Computed values

When SrGa2H2 in P-3m1 is calculated with GGA-PBEsol, the volume is 15 Å³/atom. As measured, it has a volume of 15.71 Å³/atom (diffraction).
We ran PET-OMAD-S (machine-learned potential) on tetragonal Al2S2Te in I4_1md, no. 109 and found that its shear modulus (Hill average) is 21.14 GPa, its Young's modulus (Hill average) is 51.25 GPa, its elastic constant C11 is 74.25 GPa, its elastic constant C12 is 7.29 GPa, its elastic constant C13 is 14.82 GPa and its elastic constant C33 is 47.70 GPa.
We ran PET-MAD-S 1.6 (machine-learned potential) on rhombohedral BrClSr in R-3m, no. 166 ((11-20) in-plane biaxial strain of -0.5%) and found that its energy relative to the unstrained cell is 0.253 meV/atom and its mean in-plane stress, positive in tension is -0.253 GPa.
When orthorhombic Ge2LaSc in Amm2, no. 38 is calculated with MS-B86bl, the theoretical band gap is 0.0 eV.
We ran GGA-PBEsol on Tl2PtBr5Cl in I4mm and found that its volume is 28 Å³/atom.
When trigonal Cu2MgSrZn2 in P-3m1, no. 164 is calculated with GGA-PBEsol, the formation energy is -0.2 eV/atom.
When tetragonal CdMgTe2 in P-4m2, no. 115 (1.5 GPa) is calculated with HSE, the theoretical band gap is 2.4 eV.
We ran DD-PBE0+SOC on triclinic BrIS2V in P-1, no. 2 (keeping the NbS2IBr lattice) and found that its theoretical smallest direct gap is 1.908 eV.